Calculated properties

Compound  Space group  System  Theory  Remark  Result  measured
hexagonal Ca₃BSbO₃  P6₃/mmc, no. 194  -  MACE-MPA-0+D3(BJ) (machine-learned potential)  -  lowest ω_opt(Γ) (< 0 if imaginary) 72.90 cm^-1  -
rhombohedral Ga₂Y₃N₅  R3m, no. 160  -  DFT (PBEsol)  -  calculated minimum direct energy gap 1.274 eV  -
Y2SeS2  C2/c  -  AM05  -  electron effective mass 0.45 m_0  -
K2NiF4-type Sr₂TiO₄  -  +0.5% isotropic strain within the (110) plane  rigid-ion Morse (force field)  without LO-TO splitting  ω_max(Γ) 692 cm^-1  unstrained Sr2TiO4 (I4/mmm): highest zone-centre phonon = 578 cm⁻¹ (powder, Raman)
CuIn2Sn2  Fmm2  -  DFT (PBEsol)  -  volume 23 Å3/atom  -
rhombohedral ordered In₀.₂Ga₀.₆Al₀.₂P  R3m, no. 160  -  SevenNet-l3i5 (machine-learned potential)  -  volume 22 Å3/atom  -
monoclinic ordered LiMgIn₀.₅Ga₀.₅O₃  C2, no. 5  -  RPA@r2SCAN  -  ΔHf -2.4 eV atom⁻¹  -
hexagonal ZrCu₂Al  P6₃/mmc, no. 194  -  DFT (PBEsol)  -  average DOS within approximately ±0.2 eV of the Fermi level 0.375 states/eV per atom; G_VRH 75.45 GPa; E_Hill 192.0 GPa; elastic tensor component C11 244.4 GPa; elastic tensor component C12 93.44 GPa; elastic tensor component C13 85.77 GPa  -
Ga2Al2N3P  P3m1  -  hybrid DFT (HSE06)  doubtful: it includes the strain energy of another functional's geometry  ΔHf -0.7 eV atom⁻¹  -
orthorhombic ScAgSn  Amm2, no. 38  -  DFT (PBEsol)  -  volume 20 Å3/atom  ScAgSn (P-62m): volume = 20.94 Å³/atom (293 K, diffraction)
LiC2N3  Cmcm  -  r2SCAN+D3(BJ)  -  electron effective mass 1.03 m_0  -
rhombohedral Pb₃ZnSTe₃  R3m, no. 160  lattice fixed to that of Pb₃CdSTe₃  DFT (r2SCAN)  -  avg. NN distance rNN 2.977 Å; ⟨dNN⟩ (Zn site, 6-fold coordination) 3.018 Å  -